Calculated properties

According to hybrid DFT (HSE06), Zn(Au) in Cs3Au2I [P4/mmm] (12.5% Zn doping) has a theoretical HOMO-LUMO energy gap ΔEHL of 0.000 eV.

According to DFT (r2SCAN), MgAgLa4HgSn [Pmmm] has a mass density of 6.965 g/cm3, a mean nearest-neighbor separation of 3.368 angstrom, a lattice parameter a of 4.193 angstrom, a unit cell dimension b of 7.534 angstrom, a lattice constant c of 7.601 angstrom and an avg. distance from Mg to its 14 NNs of 3.659 angstrom.

At the DFT-PBEsol level, HfZr4C4N [I4/mmm] shows an elastic stiffness constant C33 of 521.1 GPa, an elastic stiffness constant C44 of 171.0 GPa, a Poisson's ratio (Voigt–Reuss–Hill average) of 0.199, a polycrystalline longitudinal sound velocity of 7.811 km/s, a transverse sound velocity vt of the polycrystalline aggregate of 4.787 km/s and a Debye temperature ΘD from the average sound velocity of 678.5 K.

At the r²SCAN+rVV10 level, a neutral Sc vacancy (8-fold site) in Sc4NiCu3 [P4/mmm] (32-atom cell, from the pure elements) shows a formation enthalpy of 2.8 eV.

At the hybrid DFT (HSE06) level, a slab model of the (001) surface of Ba3Pd3Cu (~15 Å thick, indexed on the ordered crystal's axes, outermost Pd replaced by Zn) shows a theoretical bandgap of 0.0 eV.

According to DFT (r2SCAN), NaLiPb2S3 [Cm] has a ΔHf of -1.0 eV per atom.

According to DFT (r2SCAN), S(O) in Y2BiO2 [I4/mmm] (sublattice concentration 1/10) has an electronic DOS in a window of about ±0.4 eV centered on the Fermi energy of 0.131 states/eV per atom.

At the DFT (r2SCAN) level, V4Mo2MnFe [Pmm2] shows an average volume per atom of 13 Å^3/atom.

According to r²SCAN+D3(BJ), Ca2Ti3O8 (110) [C2/m] (15.7 Å slab) has an ionization energy of 6.3 eV.

According to SG4, Sr2PdGa10 (101) [I4/mmm] (8.6 Å slab) has a theoretical bandgap of 0.0 eV.

According to MACE-MPA-0 (machine-learned potential), V3IrRh [Cmmm] has an average volume per atom of 14 Å^3/atom.

At the vdW-DF3-opt2 level, LiScIrSb (110) [F-43m] (9.0 Å slab) shows a WF of 2.9 eV.

According to hybrid DFT (HSE06), a neutral Mg-on-Au antisite in Mg2AuGaSe4 [I-42m] (32-atom cell, from the pure elements) (remark: doubtful: it includes the strain energy of another functional's geometry) has a formation enthalpy of -1.0 eV.

At the optB88-vdW level, Va(Ti)^0 (next to 1 Ge and 4 Si) in Ti2V2GeSi [P4mm] (supercell size: 24 atoms, reference: pure elements) (remark: doubtful: it includes the strain energy of another functional's geometry) shows a formation enthalpy of 3.7 eV.

According to HSE03, MgFe4Rh5 [P4/mmm] has an electronic DOS in a window of about ±0.2 eV centered on the Fermi energy of 0.257 states/eV per atom, a spin polarization near the Fermi level of -39.14 % and a largest local magnetic moment (spin contribution) of 3.681 Bohr magnetons.

At the r²SCAN+rVV10 level, TiCu5 [F-43m] shows a theoretical bandgap of 0.0 eV.

At the mBEEF level, In5GaP4Sb2 [C222] shows a theoretical largest spacing between adjacent energy levels near the Fermi level of 0.324 eV and a theoretical HOMO-LUMO energy gap ΔEHL of 0.324 eV.

According to PET-OMAD-S (machine-learned potential), CaLa2Pd [Pnma] has a frequency of the lowest Γ-point optical mode (negative values denote imaginary frequencies) of 38.18 cm⁻¹.

At the mBJ level, Vac(C)^0 (site 1 of 3) in Sn2Si4C5Ge [P2] (simulation box of 24 atoms) shows a theoretical largest spacing between adjacent energy levels near the Fermi level of 0.627 eV and a theoretical HOMO-LUMO energy gap ΔEHL of 0.627 eV.

According to r²SCAN+rVV10, zinc-blende magnesium telluride has an average volume per atom of 33 Å^3/atom. Measurements on MgTe (P63mc) find a volume of 33.00 Å³/atom (diffraction).

At the r²SCAN+D3(BJ) level, Sc(Ca) in K2NiF4-type calcium orthosilicate [I4/mmm] (sublattice concentration 1/18) shows a theoretical largest spacing between adjacent energy levels near the Fermi level of 4.182 eV and a theoretical HOMO-LUMO energy gap ΔEHL of 0.392 eV.

According to HSEsol, Pb(Fe) in iron distannide [Fmmm] (sublattice concentration 1/12) has an electronic DOS in a window of about ±0.4 eV centered on the Fermi energy of 0.368 states/eV per atom, a spin polarization near the Fermi level of 0.76 %, a net spin magnetisation per cell of 2.381 Bohr magnetons and a largest local magnetic moment (spin contribution) of 3.062 Bohr magnetons.

According to DFT (r2SCAN), Cd(Bi) in MgCu4Bi [F-43m] (sublattice concentration 1/4) has an electronic DOS in a window of about ±0.4 eV centered on the Fermi energy of 0.218 states/eV per atom.

According to DFT-PBEsol, Ni(Co) in Sc2RuCo [P4/mmm] (sublattice concentration 1/8) has an electronic DOS in a window of about ±0.4 eV centered on the Fermi energy of 0.690 states/eV per atom.

According to mBJ, FrCsKNbO4 [I-4] (remark: doubtful) has a harmonic mean of the directional hole effective masses of 4.156 m0.

According to GAM, a neutral C vacancy (site 1 of 2) in Zr8C3N2 [C2/m] (26-atom cell, from the pure elements) (remark: doubtful: it includes the strain energy of another functional's geometry) has a formation enthalpy of 1.0 eV.

At the HISS level, the (10-11) surface of Ir2Rh [P-3m1] (11.0 Å film) shows a WF of 5.4 eV.

At the hybrid DFT (HSE06) level, VPd5Au2 (100) [I4/mmm] (5.9 Å slab) shows an electronic DOS in a window of about ±0.2 eV centered on the Fermi energy of 0.224 states/eV per atom, a spin polarization near the Fermi level of 29.06 % and a largest local magnetic moment (spin contribution) of 1.979 Bohr magnetons.

At the hybrid DFT (HSE06) level, Ti4SnC2Se (11-20) [P-6m2] (6.4 Å slab) shows an electronic DOS in a window of about ±0.2 eV centered on the Fermi energy of 0.360 states/eV per atom.

At the PET-OMAD-S+D3(BJ) (machine-learned potential) level, Cs2GeBr6 [Fm-3m] shows a polycrystalline longitudinal sound velocity of 2.507 km/s, a transverse sound velocity vt of the polycrystalline aggregate of 1.434 km/s and a Debye temperature ΘD from the average sound velocity of 151.8 K.

According to AM05, Ca3TeC3 [P-6m2] has a theoretical bandgap of 0.7 eV.

At the r²SCAN+rVV10 level, Cd2GeSe4 (101) [I-42m] (15.7 Å slab) shows a conduction band minimum below the vacuum level of 4.3 eV.